Computed values

With HSE, we obtain for chalcopyrite AgAlSe2 (I-42d) (-0.8% uniaxial strain along [110]) an atomic volume of 24.7 Å³/atom. In experiments on unstrained AgAlSe2 (I-42d), the volume is 23.83 Å³/atom (diffraction).

Calculations on ScAl2Ga2N5 (I-4m2) (+1% biaxial strain in the (001) plane) with r²SCAN yield an atomic volume of 11.7 Å³/atom.